When SrLiSb (P-6m2) is calculated with PET-OMat-S (machine-learned potential), the V/N is 29.1 Å3/atom. Experimentally, SrLiSb (Pnma) has a volume of 27.29 Å³/atom (diffraction).
We ran optB88-vdW on LaInS2 (R-3m) and found that its V/N is 29.2 Å3/atom.
When B20 CoSi (P213) is calculated with HISS, the V/N is 10.1 Å3/atom.
We ran rSCAN on Mg2STe (P3m1) (+0.75% biaxial strain in the (0001) plane) and found that its V/N is 28.0 Å3/atom.
When ScB4N5 (I-4m2) is calculated with MS-PBEl, the V/N is 7.3 Å3/atom.
When roquesite (copper indium disulfide) (+3% (001) biaxial strain) is calculated with PET-MAD-S 1.6 (machine-learned potential), the V/N is 21.5 Å3/atom. In experiments on unstrained CuInS2 (I-42d), the volume is 21.04 Å³/atom (diffraction).
When Mo3NbZr2 (R-3m) is calculated with DFT (LDA), the V/N is 17.9 Å3/atom.
We ran DFT (r2SCAN) on CdHgSeTe (P3m1) and found that its V/N is 32.3 Å3/atom.
We ran GFN1-xTB (tight binding) on rhombohedral tungsten disulphide (+1.2% [1-100] uniaxial strain) (remark: doubtful: it relaxed to a cell whose proportions differ from the given one's by over 8%) and found that its V/N is 17.1 Å3/atom. Measurements on unstrained WS2 (R3m) find a volume of 17.74 Å³/atom (diffraction).
We ran PET-MAD-S 1.6 (machine-learned potential) on CuSr2LiSb2 (P-6m2) and found that its V/N is 27.0 Å3/atom.
We ran WC on RhBa4AsBr2 (P2/m) and found that its V/N is 34.7 Å3/atom.
When Ni2CaMgP2 (P-3m1) is calculated with r²SCAN+rVV10, the V/N is 15.1 Å3/atom.
We ran DFT (PBEsol) on Ag2SrBaS2Se (Cm) (at p = 2 GPa) and found that its V/N is 24.8 Å3/atom.
We ran hybrid DFT (HSE06) on Mg4N2BrI (R-3m) and found that its V/N is 16.2 Å3/atom.
We ran r²SCAN+D3(BJ) on In2KCsO2 (Cm) and found that its V/N is 25.2 Å3/atom.
We ran HISS+SOC on RhCdTlCl6 (P312) and found that its V/N is 28.8 Å3/atom.
We ran r²SCAN+D4 on Sr2OI2 (Ibam) (+1% (100) biaxial strain) and found that its V/N is 31.8 Å3/atom. In the lab, unstrained Sr2OI2 (Ibam) shows a volume of 31.09 Å³/atom (173 K, diffraction).
We ran rSCAN on AlIrOsTi (F-43m) and found that its V/N is 14.0 Å3/atom.
When Si2GeC (Cm) is calculated with DFT (LDA), the V/N is 15.3 Å3/atom.
When AgBaC2 (P4/mmm) is calculated with WC, the V/N is 19.0 Å3/atom.
We ran DFT (r2SCAN) on MgCd5Te6 (C222) and found that its V/N is 35.0 Å3/atom.
We ran HISS on Cd6Zn2SSe7 (P3m1) (+1.5% biaxial strain in the (0001) plane) and found that its V/N is 27.1 Å3/atom.
We ran DFT (LDA) on Y2LaNC2 (P-3m1) and found that its V/N is 16.1 Å3/atom.
When AuKCl2 (C2/m) is calculated with MS-B86bl, the V/N is 43.3 Å3/atom.